crystal  symmetry  case  lab value  method  remark  result
GaAl₃Mn₃YO₁₂  #148  up-up-down spin configuration  -  SCAN+rVV10  -  largest on-site spin moment 3.729 Bohr magnetons; energy relative to the ferromagnetically initialized state -13.34 meV per Mn atom
MnC18N5H16O4  P-1  +3% uniaxial strain along [001]  -  HSE  -  largest on-site spin moment 3.438 Bohr magnetons
CaFeCl5  C2/c  -  -  r²SCAN  not the ground state  largest on-site spin moment 4.040 Bohr magnetons
Ba2Fe13O22  Cmce  -  -  HSE  -  largest on-site spin moment 4.174 Bohr magnetons
NaGdS₂  #166  -  -  PBEsol+U+SOC  -  largest on-site spin moment 6.827 Bohr magnetons; largest absolute orbital contribution to an atom's magnetic moment 0.007 Bohr magnetons
FeKO₆I  #149  P = 5 GPa  -  HSE  -  largest on-site spin moment 1.937 Bohr magnetons
OsAlO4  P21/c  -  -  HSE  doubtful: a missing or small moment may come from starting with too little spin, or none  largest on-site spin moment 0.787 Bohr magnetons
copper trifluoride  #12  shear strain of +4.5% between the [010] and [001] directions  -  rev-vdW-DF2  -  largest on-site spin moment 1.029 Bohr magnetons; median ħω of optical transitions 2.708 eV; strain-induced change in total energy 0.741 meV atom⁻¹; shearing stress 0.411 GPa
C₄H₁₂Cl₂CuN₂₀  #104  -  -  r2SCAN+D3(BJ)-ATM  -  largest on-site spin moment 0.693 Bohr magnetons
sodium manganese(III) oxide  #13  uniaxial [001] strain of -0.75%  unstrained NaMnO2 (C2/m): ordered moment 2.92 μB (for Mn, neutron powder diffraction)  HSE  -  largest on-site spin moment 3.713 Bohr magnetons
CuTa2O6  P42/mnm  -  -  PBEsol+SOC  -  largest on-site spin moment 0.608 Bohr magnetons; largest absolute orbital contribution to an atom's magnetic moment 0.067 Bohr magnetons
MoTlOCl4  C2  +1% uniaxial strain along [001]  -  r2SCAN+rVV10  -  largest on-site spin moment 0.837 Bohr magnetons; strain-induced change in total energy 0.190 meV atom⁻¹; uniaxial stress σ (positive in tension) 0.314 GPa
MgMnTeO6  P312  at 8 GPa  -  DD-r2SCANH  not the ground state  largest on-site spin moment 2.878 Bohr magnetons
MnRuBr6  C2/m  -0.8% biaxial strain in the (010) plane  -  HSE  -  largest on-site spin moment 4.522 Bohr magnetons
GaCrB₂O₆  #148  -  -  AK13  -  largest on-site spin moment 2.956 Bohr magnetons
NbCrO₃  #167  -  -  HSE  -  largest on-site spin moment 3.993 Bohr magnetons
Cs2LiVI6  P-3m1  +2% uniaxial strain along [0001]  -  HSE  -  largest on-site spin moment 1.992 Bohr magnetons
trimanganese tellurate  #148  -  -  r²SCAN  -  largest on-site spin moment 4.540 Bohr magnetons; median ħω of optical transitions 8.364 eV
Mn₂InYO₇  #74  -  -  BLYP  -  largest on-site spin moment 2.690 Bohr magnetons
EuFCl  #129  uniaxial [001] strain of -1%  -  TASK  -  largest on-site spin moment 6.627 Bohr magnetons
BaMn2NP  Cmcm  at 10 GPa  -  mBEEF  not the ground state; doubtful: the result may owe much to the strain of another method's geometry  largest on-site spin moment 2.193 Bohr magnetons
CsKRhF6  P3m1  -  -  OFR2  -  largest on-site spin moment 0.696 Bohr magnetons
CrLiRb₂I₆  #164  -  -  GGA-PBEsol  -  largest on-site spin moment 2.970 Bohr magnetons; spin-orbit-induced magnetic anisotropy energy (positive for an easy axis) 0.007 meV atom⁻¹; MAE per unit volume (positive for easy-axis anisotropy) 0.031 MJ/m³; μ_orb of the most magnetic element 0.081 Bohr magnetons
CdPd₇Gd₆  #148  -  -  PBE+U  -  largest on-site spin moment 6.950 Bohr magnetons
TlUF6  R-3  -  -  HSEsol  -  largest on-site spin moment 1.073 Bohr magnetons
Y2CrAlO6  P4/mmm  -  -  AM05  not the ground state  largest on-site spin moment 2.602 Bohr magnetons
SnCuO₂  #12  -  -  HSE06+D3(BJ)  -  largest on-site spin moment 0.709 Bohr magnetons
ZrFeF₆  #123  P4/mmm ordered phase, 67% dissimilar pairs  -  r²SCAN  -  largest on-site spin moment 3.744 Bohr magnetons
Gd2CN2O2  P-3m1  -  -  PBEsol+SOC  -  largest on-site spin moment 6.738 Bohr magnetons; largest absolute orbital contribution to an atom's magnetic moment 0.015 Bohr magnetons
VBaCl₆  #148  moments aligned in the same direction  -  DFT-LDA  -  largest on-site spin moment 1.003 Bohr magnetons
LiY2RuO6  C2/m  at 20 GPa  -  GGA-PBEsol  -  largest on-site spin moment 1.836 Bohr magnetons
TlGdS₂  #166  -  -  HSE  -  largest on-site spin moment 6.865 Bohr magnetons